Simulation summary

formula; symmetry; system; functional; remark; result; experiment
GST (Ge2Sb2Te5); Cm; (010) slab, 12.0 Å slab; optB88-vdW; -; valence band maximum below the vacuum level 4.60 eV; -
NbZrO4; P-4m2; neutral O vacancy (10-fold site), 24-atom cell, from the pure elements; PBE; doubtful: it includes the strain energy of another functional's geometry; energy of formation 4.66 eV; -
InAlBi2; Amm2; -; PBEsol; -; volume per atom 27.2 Å^3/atom; -
Au3CuSn4; C2/m; (100) slab, 5.4 Å slab; PBEsol; -; E_vac − E_F 4.60 eV; -
hexagonal vanadium disilicide; -; (0001) slab, 8.5 Å slab; PBEsol; -; surface formation energy 2.38 J/m2; -
MgZnCl4; C2/m; -; r2SCAN+D3(BJ); doubtful: it includes the strain energy of another functional's geometry; E_f -1.80 eV per atom; -
Ga3AlAs4; Cm; (010) slab, 8.2 Å slab; PBE; -; calculated direct band gap 1.301 eV; Ga0.75Al0.25As (alloy, F-43m): band gap = 1.81 eV (film, 300 K, direct, reflectivity)
Ga4As3Sb; R3m; Sn substituting for Ga (site 2 of 4), 25% Sn; PBE+D3(BJ); doubtful; "net spin magnetization integrated over the cell 0.177 Bohr magnetons; maximum spin magnetic moment on a single atom 0.028 Bohr magnetons"; -
Fe2CoMn; P4/mmm; (110) surface, 7.8 Å film; PBEsol; -; E_vac − E_F 4.93 eV; -
W2MoS5Se; Cm; -; PBE+D3(BJ); -; directional harmonic mean hole mass ⟨1/m_h*⟩⁻¹ 0.680 m_0; -
CaPt3O4; Pm-3n; -; PBE+rVV10L; doubtful: it includes the strain energy of another functional's geometry; E_f -1.13 eV per atom; -
TeO2; -; (001) film, about 9 Å thick; HSE06@PBE; -; calculated direct band gap 3.880 eV; -
MnFe3; Cmmm; Co substituting for Mn, 11.1% Co; PBE; doubtful; "a-axis length 2.823 Å; lattice parameter b 3.999 Å; c lattice constant 8.044 Å; average bond length at the dopant site (8 nearest neighbors) 2.451 Å; ΔV/V (per-atom volumes) 0.820 %"; -
RuCuAl4; R-3m; (11-20) slab, 6.2 Å slab; r2SCAN; doubtful: it includes the strain energy of another functional's geometry; surface formation energy 1.47 J/m2; -
Mo3ReSe8; Pmm2; Ti substituting for Mo (site 1 of 3), 1 in 6; PBE+D3(BJ); -; DOS within ~0.4 eV of E_F 0.443 states/eV per atom; -
Pd3Ni; C2/c; (001) surface, 8.8 Å film; vdW-DF-cx; -; E_vac − E_F 5.24 eV; -
LaAgAl3; I4mm; (100) slab, 13.1 Å slab; r2SCAN+SOC; -; E_vac − E_F 4.00 eV; -
Ca2MgP2O8; R-3m; -; LDA; doubtful: it includes the strain energy of another functional's geometry; E_mix (ref. Ca3P2O8 and Mg3P2O8, both R-3m) 28.78 meV/atom; -
In2SeS; P6_3mc; 2D slab, number of layers: 3; optB88-vdW; -; calculated direct band gap 0.903 eV; -
orthorhombic LaTiO3; Pnma; (001) surface, 5.5 Å film; PBE; -; E_vac − E_F 2.21 eV; -
WMoO6; P4/nmm; V substituting for Mo, 1 in 4; PBE; -; substitutional energy 0.91 eV; -
fluorite calcium fluoride; -; -; PBE+D3; -; volume per atom 13.9 Å^3/atom; volume = 13.59 Å³/atom (diffraction)
Mg4SnSi3N8; P3m1; -; PBE; -; "modulus of rigidity (Hill average) 71.86 GPa; Young's modulus (Voigt–Reuss–Hill average) 183.5 GPa; elastic stiffness constant C11 248.8 GPa; elastic stiffness constant C12 99.87 GPa; elastic stiffness constant C13 68.40 GPa; elastic stiffness constant C33 264.3 GPa"; -
Mo3WSe12; P4; -; PBE+D3(BJ); -; "mass density 5.387 g/cm^3; average nearest-neighbor distance 2.351 Å; a-axis length 6.186 Å; c lattice constant 11.43 Å; mean interatomic distance between tungsten and its 5 nearest neighbouring atoms 2.415 Å; mean interatomic distance between molybdenum and its 5 nearest neighbouring atoms 2.418 Å"; -
Pt4SeS5Te2; -; 2D slab; PBE; doubtful: it includes the strain energy of another functional's geometry; ΔE_mix vs. isostructural 2D Pt2Se3Te and 2D Pt2S3Te 7.459 meV/atom; -
tetragonal silver gallium sulfide; -; (110) slab, 4.1 Å slab; PBE0@PBE; -; electron affinity χ 3.27 eV; -
PdSeS; P2_1/c; (010) slab, 5.8 Å slab; PBE; -; valence band maximum below the vacuum level 5.15 eV; -
BiSbSe2Te; -; 2D slab; PBE; -; electron affinity χ 4.37 eV; -
LiAlS2; P3m1; (11-20) surface, 11.3 Å film; r2SCAN; doubtful: it includes the strain energy of another functional's geometry; surface formation energy 0.33 J/m2; -
Ga4Al4P3As5; Pm; phosphorus-site silicon (next to 2 Al and 2 Ga), on 1 of 6 sublattice sites; r2SCAN; doubtful: it includes the strain energy of another functional's geometry; substitutional energy 2.21 eV; -
La2Sb; I4/mmm; (100) slab, 9.3 Å slab; PBE; -; DOS within ~0.2 eV of E_F 1.401 states/eV per atom; -
Al3P2Sb; Imm2; -; PBE+D3(BJ); -; volume per atom 23.0 Å^3/atom; -